* fcc palladium, at 1.5 gigapascals: PBE volume 15.3 Å³ per atom [observed: Pd (Fm-3m) at ambient pressure: volume 14.71 Å³/atom (diffraction)]
* Mo2WTa [P2/m, no. 10], biaxial ε_∥ = -1%, (001) plane: EAM (force field) volume 16.0 Å³ per atom
* TiMn2B6 [R-3m]: PBE volume 8.0 Å³ per atom
* Ni2Pt2MoTi [C2/m, no. 12], biaxial ε_∥ = +1%, (001) plane: PBE volume 14.2 Å³ per atom
* WMoS6 [Amm2]: rVV10 volume 22.9 Å³ per atom
* CuPt-ordered In2AsSb [R3m]: SevenNet-l3i5 (machine-learned potential) volume 33.1 Å³ per atom
* CaMg2Bi2 [P-3m1]: r2SCAN+D3(BJ) volume 29.6 Å³ per atom [observed: volume 29.57 Å³/atom (173 K, diffraction)]
* LiGe2N3 [Cmc21]: LDA volume 11.0 Å³ per atom